First-principles data

## Sr2AlAsO6 (Fm-3m)
AM05 results
mean electronic relative permittivity: 4.123
long-wavelength refractive index (mean over directions): 2.030
birefringence (extraordinary less ordinary index): 0.000

## KRbSe (Pnma)
GGA-PBEsol results
bulk modulus: 18 GPa

## NbBiBa2O6 (C2/m)
HSE results
volume: 15.6 Å³/atom

## LiAg2SbTe4 (I-42m)
r²SCAN results
lowest optical phonon at the zone centre (negative if imaginary): 20.44 cm⁻¹

## cotunnite HfO2
HSEsol results
computed smallest direct gap: 4.887 eV
observed: HfO2 (phase not stated): smallest direct gap 5.9 eV

## Nb7Ta2 (C2/m)
r²SCAN results
volume: 18.0 Å³/atom

## WNbGe2Si2 (P4mm)
r²SCAN results
resistivity times mean free path, ρλ (along c): 68.48 10⁻¹⁶ Ω m²

## Al5In (P4/mmm)
GGA-PBEsol results
computed band gap: 0.00 eV

## Hg2SeS (P1)
r²SCAN results
remark: doubtful: it includes the strain energy of another functional's geometry
energy of formation: -0.22 eV/atom

## AgIrTi4 (P4/mmm)
r2SCAN-L results
energy of formation: -0.37 eV/atom

## Bi3Sn2Hf4Sb3 (Fmm2)
r²SCAN results
mean distance from Bi to its 5 nearest neighbours: 3.003 Å

## Cu4IrRh (P4/mmm)
BEEF-vdW results
density of states within about 0.2 eV of the Fermi level: 1.034 states/eV per atom

## ZrYSb2 (C2/m)
BLYP results
density of states within about 0.4 eV of the Fermi level: 0.518 states/eV per atom

## SiC (Imm2), at p = 16 GPa
GFN1-xTB (tight binding) results
remark: without LO-TO splitting
top optical phonon: 931 cm-1
observed: SiC (3-layer polytype, F-43m) at ambient pressure: highest zone-centre phonon 795 cm⁻¹ (Raman)

## La2Se3 (R-3c)
GGA-PBEsol results
remark: without LO-TO splitting
top optical phonon: 176 cm-1

## ZnSb2 (Pna21)
r2SCAN+rVV10 results
remark: doubtful: it includes the strain energy of another functional's geometry
energy of formation: -0.04 eV/atom

## InPdCa2N (P4/mmm)
optB86b-vdW results
density of states within about 0.2 eV of the Fermi level: 0.680 states/eV per atom

## Al3Ti6C2N (Cm), under biaxial strain of +2.4% in the (010) plane
MACE-MPA-0 (machine-learned potential) results
lowest optical phonon at the zone centre (negative if imaginary): 143.2 cm⁻¹

## Al4AsSb3 (P3m1), +3% uniaxial strain parallel to [0001]
HSE results
computed smallest direct gap: 0.903 eV

## Hf2Ge (I4/mcm), -1% uniaxial strain parallel to [110]
PET-MAD-S 1.6 (machine-learned potential) results
lowest optical phonon at the zone centre (negative if imaginary): 80.80 cm⁻¹

## SnGeSi6 (P-42m)
GFN1-xTB (tight binding) results
volume: 23.3 Å³/atom

## AgAuPbO2 (C2/c)
HSE results
computed band gap: 1.70 eV

## AlGaBAs3 (P3m1), under biaxial strain of -1.5% in the (0001) plane
SevenNet-0 (machine-learned potential) results
volume: 19.6 Å³/atom

## Pb5S4Se (R3m), same cell size and shape as Hg5S4Se
TPSS results
computed band gap: 0.23 eV

## ZnB2SiO6 (R-3)
HSE results
volume: 8.2 Å³/atom

## NiSe2 (P-3m1), under biaxial strain of +2.4% in the (0001) plane
vdW-DF-cx results
lowest optical phonon at the zone centre (negative if imaginary): 116.2 cm⁻¹

## RhGdH6 (R-3m)
HSE results
elastic Debye temperature: 446.4 K

## AlAg4 (Immm), at p = 5 GPa
r²SCAN results
longest distance from Al to its first shell of neighbours: 2.878 Å
change in volume: -4.079 %

## Ti2Hf2C3 (I4/mmm), same cell size and shape as Hf2Mo2C3
AM05 results
density of states within about 0.2 eV of the Fermi level: 0.428 states/eV per atom

## stannite ZnCu2GeTe4, +1.5% axial strain along [100] at fixed cross-section
GGA-PBEsol results
energy relative to the unstrained cell: 1.436 meV/atom
uniaxial stress, positive in tension: 1.144 GPa

## ReWS3Se (P3m1)
rVV10 results
energy of formation: -0.54 eV/atom

## BiInCu (P63mc)
r²SCAN results
energy of formation: 0.11 eV/atom